First-principles data

According to r²SCAN, K$_{4}$Cu$_{4}$Se$_{3}$S (Imm2, orthorhombic) has a cell volume per atom of 23.4 Å³/atom.
According to GGA-PBEsol, Zr$_{2}$Pd (C2/m, monoclinic) (remark: doubtful: it relaxed to a cell whose proportions differ from the given one's by over 8%) has a cell volume per atom of 19.4 Å³/atom. When Zr2Pd (I4/mmm) is measured, the volume is 19.87 Å³/atom (diffraction).
According to r²SCAN, SnCd$_{5}$S$_{2}$Te$_{4}$ (Cm, monoclinic) has a cell volume per atom of 26.3 Å³/atom.
According to optB88-vdW, NiAs-type SnCu has a cell volume per atom of 20.5 Å³/atom. Measurements on it find a volume of 19.33 Å³/atom (diffraction).
At the GGA-PBEsol level, SiS$_{2}$ (P4$_{2}$/mnm, tetragonal) shows a cell volume per atom of 17.1 Å³/atom. In experiments on SiS2 (I-42d), the volume is 21.34 Å³/atom (diffraction).
According to PBEsol+D3(BJ), CSe$_{2}$ (C222$_{1}$, orthorhombic) (remark: doubtful: it relaxed to a cell whose proportions differ from the given one's by over 8%) has a cell volume per atom of 19.7 Å³/atom.
According to PET-MAD-S 1.6 (machine-learned potential), HfZrTa2Si2 (I4mm) has a cell volume per atom of 17.9 Å³/atom.
At the MACE-MPA-0 (machine-learned potential) level, Cu$_{3}$S$_{2}$ (R32, rhombohedral) shows a cell volume per atom of 15.6 Å³/atom.